DFT results

Meep, on r2SCAN run on Fe2MnSn3 in Cmmm, #65 finished: wire grid polarizer contrast ratio at 365 nm = 23.3 dB, pass-axis transmittance of the wire grid at 365 nm = 65 %
DD-r2SCANH with spin-orbit coupling run on beta-lithium metagallate finished: calculated bandgap = 6.86 eV [lab value: band gap = 5.6 eV (powder, optical band gap)]
r2SCAN run on Ni7V3 in C2/m, #12 finished: maximum magnetic moment on an individual atom = 0.70 Bohr magnetons, μ_0M_s = 0.00 T, absolute spin polarisation at the Fermi level = 0.00 %, FM stabilisation energy against the most favourable competing order = -6 meV per magnetic atom
r2SCAN+U run on Sr7Mn4O13 in P21/c finished: calculated smallest direct gap = 2.45 eV
r2SCAN, intrinsic part, bands filled at 300 K run on Cu2GeSeTe2 in Imm2, #44 finished: unconventional spin Hall conductivity (r²SCAN, spin polarisation along the spin flow) = 23 ħ/e S/cm, σSH (r2SCAN) = 67 ħ/e S/cm
the Bethe-Salpeter equation (on r2SCAN's bands) run on Ba2CaTeO6 in Fm-3m, gap: HSE06 finished: Eb^BSE (lowest singlet exciton) = 0.786 eV, energy spacing from the lowest singlet exciton (S1) to the first nondark one = 606 meV, singlet–triplet exchange splitting of the lowest exciton = 280.1 meV
HSE06 run on Ag2Mo3O12Zn2 in P1, #1 finished: mean atomic volume = 14.7 A^3/atom
HSE06, without spin-orbit coupling run on Dy2Se3 (dysprosium sesquiselenide) in Pnma, #62 (remark: 4f levels left out) finished: calculated energy gap of the photodiode's absorbing layer = 0.78 eV
r2SCANh, of the electrons alone, at long wavelengths run on K3Ta3O6(BO3)2 in P-62m finished: birefringence = 0.049, refractive index n = 1.922
HSE06 run on Cd4HgTe5 in R3m, #160 finished: calculated smallest direct gap = 0.98 eV [lab value: Cd4HgTe5 (alloy, F-43m): band gap = 1.05 eV (300 K, optical transmission)]
r2SCAN, for the best-conducting or the mean polarisation run on BPd5 in C2/m, #12 (remark: above a zero of ε1 at 4.94 eV that is too damped to count) finished: energy of the lowest-lying plasmon mode for the most conducting or the mean polarization = 23.16 eV
r2SCAN run on Heusler InNi2Sc finished: phonon-limited resistivity at 300 K along the most conductive direction (r2SCAN, with any spin-orbit correction) = 14.40 μΩ cm
r2SCAN run on Li3LuI6 in C2 finished: mean atomic volume = 33.9 A^3/atom
DD-RSH-CAM with spin-orbit coupling run on YAG (yttrium aluminium garnet) in Ia-3d, #230 finished: calculated bandgap = 8.09 eV [lab value: optical gap = 6.2 eV (garnet, approximate, ultraviolet absorption)]
r2SCAN run on BCu2InS4 in I-4, #82 finished: phonon thermal conductivity κph in the direction where it is highest, from the Boltzmann equation with r2SCAN at 300 K = 4.37 W/m-K
r2SCAN run on Ca5YO6 in C2/m finished: r2SCAN square-wire resistivity ρ (w = 8 nm, T = 300 K, any SOC correction included) = 53.9 μΩ cm, τ_Drude(300 K) = 18.4 fs, phonon contribution to the resistivity at 77 K from Ziman's formula with the r2SCAN functional and any spin-orbit coupling (SOC) correction = 0.91 μΩ cm, r2SCAN plasma frequency = 3.44 eV, temperature coefficient of the phonon-limited resistivity at 300 K (r2SCAN, with any spin-orbit correction) = 0.459 % per K, ratio of worst-direction to best-direction resistivity in r2SCAN, after any SOC correction = 1.07
r2SCAN run on Lu5Ni2Sn in I4/mcm, #140, nonmagnetic calculation finished: mean atomic volume = 22.6 A^3/atom
strained cells' levels (r2SCAN, without spin-orbit coupling) run on Hg2WO4 (mercury(I) tungstate) in C2/c, #15, temperature: 900, bands: hse06, carriers: holes, doping: 19 finished: deformation potential E_def of the valence band = 4.1 eV
r2SCAN+U run on EuCu3O4 in Pm-3n finished: magnetic moment per atom = 0.50 μB per atom
the Bethe-Salpeter equation (on r2SCAN's bands) run on γ-barium aluminum pentafluoride in P21, #4 finished: Eb^BSE (lowest singlet exciton) = 1.448 eV, energy spacing from the lowest singlet exciton (S1) to the first nondark one = 0.000 meV, energy separation from S1 to the first bright excitonic state = 19 meV
r2SCANh run on O4SnZr in Cmmm, #65 finished: calculated bandgap = 3.79 eV
r2SCAN run on B2GaO6Sc in R-3, #148 finished: phonon thermal conductivity κph in the direction where it is highest, from the Boltzmann equation with r2SCAN at 300 K = 15.20 W/m-K
r2SCAN run on (211)-oriented OsTa2W surface in Fm-3m, #225 finished: work function φ = 4.12 eV
r2SCAN, harmonic run on AsMn3 in Cmcm, #63 finished: lowest zone-center optical phonon frequency from r2SCAN (imaginary modes shown as negative) = 82 cm^-1, max. phonon frequency at q = 0 (r2SCAN, without NAC) = 265 cm^-1, r2SCAN frequency of the softest cell-doubling mode (imaginary shown as negative) = 40 cm^-1, largest-magnitude imaginary frequency in the r2SCAN phonon spectrum (shown as negative, 0 if none) = 0 cm^-1, upper limit of the r2SCAN phonon spectrum = 270 cm^-1, average phonon frequency ⟨ω⟩ calculated with r2SCAN = 162 cm^-1